We ran DFT (r2SCAN) on wurtzite AlSb (P63mc) and found that its volume is 29.4 Å³ per atom. In experiments on AlSb (F-43m), the volume is 28.86 Å³/atom (diffraction).
We ran DFT (r2SCAN) on Ca$_{2}$SrSi$_{2}$O$_{7}$ (#139) and found that its volume is 10.3 Å³ per atom.
We ran DFT (PBE) on B2 ScPt (Pm-3m) and found that its volume is 18.0 Å³ per atom. As measured, it has a volume of 17.48 Å³/atom (diffraction).
We ran r2SCAN+rVV10 on pyrochlore Ta$_{2}$Cd$_{2}$O$_{7}$ and found that its volume is 12.6 Å³ per atom. In the lab, it shows a volume of 12.71 Å³/atom (diffraction).
We ran r2SCAN+rVV10 on LaNiBi (P4/nmm) and found that its volume is 24.8 Å³ per atom.
When Zn$_{2}$SiO$_{4}$ (#70) is calculated with DFT (r2SCAN), the volume is 13.6 Å³ per atom. In experiments on Zn2SiO4 (R-3), the volume is 12.46 Å³/atom (diffraction).
When Cu$_{3}$Y$_{2}$LaSi$_{3}$ (#187) is calculated with DFT (r2SCAN), the volume is 19.5 Å³ per atom.
We ran r2SCAN+rVV10 on RhTeI (#12) and found that its volume is 27.9 Å³ per atom.
We ran DFT (PBE) on Al$_{2}$Ni$_{4}$Ca (#136) and found that its volume is 14.5 Å³ per atom.
When Lu2MgTe4 (Fd-3m) is calculated with r2SCAN+rVV10, the volume is 33.3 Å³ per atom.
We ran DFT (r2SCAN) on Cs$_{2}$Ge$_{2}$O$_{3}$ (#199) and found that its volume is 22.8 Å³ per atom.
When Pb$_{2}$CaTeO$_{6}$ (#14) is calculated with DFT (r2SCAN), the volume is 14.5 Å³ per atom.